First-principles data

Si5C4Ge (R3m), at a pressure of 8 GPa; PET-OMat-S (machine-learned potential); volume: 12 Å³/atom
hafnium(IV) silicate (HfSiO4) (F-43m), uniaxial [111] strain of -1.2%; PBEsol; lattice constant a: 8.193 Å; density ρ: 3.269 g/cm³; nearest-neighbor distance averaged over all atoms: 1.674 Å; minimum distance from O to its nearest neighbors: 1.625 Å; distance from O to its farthest first-shell neighbor: 1.626 Å; mean transverse normal strain: 0.457 %; vs expt.: unstrained HfSiO4 (phase not stated): density 6.97 g/cm³
Ge3Si3N8 (Pm); GLLB-SC; hole effective mass (harmonic mean over directions): 1.409 m_0
4H-zinc monosulfide, +1.5% shear, axes [11-20] and [1-100]; HSE06@PBE; theoretical bandgap: 3.4 eV; vs expt.: unstrained ZnS (4H, P63mc): band gap 3.85 eV
10H-SiC (P3m1), +2.4% uniaxial strain along [1-100]; Tersoff (force field); volume: 11 Å³/atom; vs expt.: unstrained SiC (P3m1): volume 10.34 Å³/atom (diffraction)
W2Re2S3Se5 (P3m1); LDA; electronic density of states near the Fermi level (within about 0.4 eV): 0.445 states/eV per atom
MgCl2, sheet; AM05; average in-plane Young's modulus of the sheet: 35.92 N/m
La2MoFeSi2 (P-4m2); SevenNet-0 (machine-learned potential); volume: 22 Å³/atom